Q: What does PBEsol give for SrCoOSe (Cmcm) (on the lattice of BaCoOSe)?
A: The calculated band-gap energy is 0.00 eV.

Task: estimate the GW (G0W0 from PBE) result for layered hexagonal aluminum nitride (+1.2% strain applied along the [0001] axis).
Answer: calculated Eg (direct) 4.643 eV
Experiment gives AlN (F-43m) a smallest direct gap of 5.93 eV (film, spectroscopic ellipsometry).

Q: What does PBE give for SiGe (Pmma) (-0.5% biaxial strain in the (001) plane)?
A: The calculated band-gap energy is 0.25 eV.
When Si0.5Ge0.5 (alloy, amorphous) is measured, the optical gap is 1.45 eV (film, hydrogenated a-Si,Ge:H, about 50 at.% Ge, glow discharge, Tauc plot).

Task: estimate the WC result for SrAlSnH (P3m1) (remark: doubtful: it includes the strain energy of another functional's geometry).
Answer: formation energy per atom -0.50 eV atom⁻¹

Task: estimate the rSCAN result for orthorhombic Au4AgIn2Sn (Pmm2) (-2.25% strain applied along the [100] axis).
Answer: D(E) averaged from about 0.2 eV below to about 0.2 eV above EF 0.315 states/eV per atom

Q: What does PET-OMat-S (machine-learned potential) give for orthorhombic CoNiCu2 (Pmm2) (+0.5% strain applied along the [001] axis)?
A: The mean atomic volume is 11.3 A^3/atom.

Task: estimate the r²SCAN result for tetragonal InAlAsSb (P-4m2).
Answer: formation energy per atom -0.33 eV atom⁻¹

Q: What does LDA give for γ-stannous fluoride (P41212)?
A: The mean atomic volume is 15.4 A^3/atom.
Experimentally, SnF2 (P212121) has a volume of 18.11 Å³/atom (diffraction).

Q: What does LDA give for hexagonal strontium digallide (P6/mmm)?
A: The D(E) averaged from about 0.2 eV below to about 0.2 eV above EF is 0.433 states/eV per atom and the average vF is 5.605 10⁵ m/s.

Q: What does rSCAN give for monoclinic Nb2W2Mo (C2/m)?
A: The D(E) averaged from about 0.2 eV below to about 0.2 eV above EF is 0.486 states/eV per atom.

Q: What does vdW-DF give for trigonal HfPt2Se6 (P-3m1) (+1% strain applied along the [1-100] axis)?
A: The D(E) averaged from about 0.2 eV below to about 0.2 eV above EF is 0.115 states/eV per atom.

Task: estimate the PBE result for monoclinic NbTi3O8 (P2/m) (-1% biaxial strain parallel to (010)) (remark: doubtful).
Answer: D(E) averaged from about 0.4 eV below to about 0.4 eV above EF 0.355 states/eV per atom